Calculated properties

TlNbSe3 (Pnma), (001) surface, another cut
functional: r²SCAN+rVV10
surface energy: 0.37 J/m²

ZrNb10N (P4/nmm), (001) surface
functional: r²SCAN
surface energy: 1.79 J/m²

Hf2 Hg1 O12 Sr3 Zr2 (R$\bar{3}$)
functional: r²SCAN
formation energy: -3.28 eV per atom

alpha-Zr (P63/mmc), (10-11) surface
functional: r²SCAN+D4
work function: 3.81 eV
expt.: Zr (P63/mmc): work function 4.13 eV (thermionic emission)

Co1 O3 Ti1 (R3c)
functional: r²SCAN
volume: 10.2 Å³ per atom
expt.: Co1 O3 Ti1 (R-3): volume 10.31 Å³/atom (diffraction)

ZnMo3O7 (R3), (11-20) surface
functional: r²SCAN
remark: may be polar
surface energy: 1.42 J/m²

Pt1 Rh1 Sb1 (Pnma)
functional: r²SCAN+rVV10
density: 13.68 g/cm³
energy above competing phases: 55 meV/atom
cohesive energy: 5.18 eV/atom
states at Fermi level: 0.27 per eV per atom

Al2 F12 Mg1 Si1 (R$\bar{3}$), temperature: 300
functional: Boltzmann equation in r²SCAN
mean lattice thermal conductivity in r2SCAN at 300 K: 5.6 W/(m K)
lattice thermal conductivity in its worst direction at 300 K by the Boltzmann equation in r2SCAN: 5.16 W/(m K)
ratio of the best direction's lattice thermal conductivity to the worst's at 300 K by the Boltzmann equation in r2SCAN: 1.27
mean width of the phonons, as a share of their frequency, at 300 K by the Boltzmann equation in r2SCAN: 2.02 %
share of the lattice thermal conductivity that is tunnelling between modes at 300 K by the Boltzmann equation in r2SCAN: 11.11 %

O3 Sr1 Ti1 (R$\bar{3}$c), gap: G0W0, wavelength: 193, thickness: 500
functional: r²SCAN
calculated Kane energy of the transition across the least direct gap: 0.00 eV

Cd3 Cu2 Y4 (P2/m)
functional: isotropic Eliashberg theory in r²SCAN
superconducting temperature by isotropic Eliashberg theory: 0.9 K

Al1 Ho5 In3 (P6$_3$/mcm)
functional: GGA-PBEsol
shear modulus: 36 GPa
Young's modulus: 91 GPa

Ga2 Li5 Mg5 (C2/m)
functional: r²SCAN
shear modulus: 24 GPa
Young's modulus: 58 GPa

Os1 Te1 Zr1 (F$\bar{4}$3m)
functional: r²SCAN+rVV10
density: 10.82 g/cm³
energy above competing phases: 195 meV/atom
cohesive energy: 6.24 eV/atom

Hf1 Os2 Si1 (Fm$\bar{3}$m), temperature: 900, bands: hse06, carriers: holes, doping: 19
functional: AMSET without the carriers' screening of phonons (r²SCAN's bands fitted to HSE06's, without spin-orbit coupling)
mobility of holes at 900 K by AMSET: 73 cm²/(V s)
mobility of holes at 900 K by AMSET along the second-best axis: 73 cm²/(V s)
share of polar phonons in the pure crystal's scattering of holes at 900 K: 88 %
rate at which polar phonons scatter holes in the pure crystal at 900 K: 80.3 per ps
mobility with 10¹⁹ holes per cm³ at 900 K by AMSET: 70 cm²/(V s)
conductivity with 10¹⁹ holes per cm³ at 900 K by AMSET: 112 S/cm

Ba2 Nb1 O6 V1 (I4/mmm)
functional: r²SCAN+U
shear modulus: 100 GPa
Young's modulus: 249 GPa

Ga1 Mg2 N4 Sb1 (Pc), temperature: 300
functional: r²SCAN
lattice thermal conductivity in its best direction at 300 K by the Boltzmann equation in r2SCAN: 55.31 W/(m K)
mean lattice thermal conductivity with one isotope of each element at 300 K by the Boltzmann equation in r2SCAN: 53.46 W/(m K)
share of the heat-carrying phonons' scattering that is by four-phonon collisions at 300 K by the Boltzmann equation in r2SCAN: 2.3 %
free path beyond which half of the heat is carried at 300 K by the Boltzmann equation in r2SCAN: 344.0 nm
lattice thermal conductivity along a at 300 K by the Boltzmann equation in r2SCAN: 55.29 W/(m K)
lattice thermal conductivity along b at 300 K by the Boltzmann equation in r2SCAN: 50.90 W/(m K)

Ca1 Sb1 Zr1 (P4/nmm), spin-orbit: if heavy
functional: the Boltzmann equation for a metal (on r²SCAN's electron-phonon coupling, with PBEsol's spin-orbit correction)
phonon-limited resistivity at 300 K in r2SCAN, with any correction for spin-orbit coupling: 27.46 μΩ cm
phonon-limited resistivity at 300 K along the best direction: 18.69 μΩ cm
ratio of the highest to the lowest resistivity by direction: 23.84
mean free path of electrons at 300 K in r2SCAN, with any correction for spin-orbit coupling: 18.3 nm
Drude lifetime of the electrons at 300 K in r2SCAN, with any correction for spin-orbit coupling: 25.5 fs
resistivity at 300 K of a square wire 8 nm wide in r2SCAN, with any correction for spin-orbit coupling: 41.5 μΩ cm

N2 Sc3 Si1 (20$\bar{2}$1) surface (P6$_3$/mmc)
functional: r²SCAN
surface energy: 1.53 J/m²

Cu4 La1 O8 Rb1 (Pban)
functional: HSE
formation energy: -1.10 eV per atom

Ag6 Al4 Ge2 O12 Sr1 (Cm)
functional: r²SCAN
least plasma energy over polarisations: 0.32 eV
ratio of the second-greatest to the greatest of the three principal plasma energies: 1
share of sunlight that a flat surface absorbs: 54 %
transmittance of daylight through a film 10 nm thick: 88 %
plasmonic quality −ε1/ε2 at 633 nm: 0.00
reflectance at 633 nm: 44 %

Ag3 Br8 Li3 Pb1 (R3m), wavelength: 266, thickness: 1200, diameter: 40, bias: 3, gap: HSE06, bands: semilocal
functional: HSE06, with r²SCAN's spin-orbit correction
calculated band gap in the photodiode: 3.13 eV

Ca2 Na1 Nb4 O12 Sr1 (Pmmn)
functional: r²SCAN, from the optical spectrum
plasma energy of the free electrons: 4.09 eV

C2 P1 Ta3 (R3m)
functional: r²SCAN
calculated band gap: 0.00 eV

Sn3GeO8 (Cmmm)
functional: HSE
calculated least direct gap: 2.85 eV
calculated band gap with spin-orbit coupling: 2.85 eV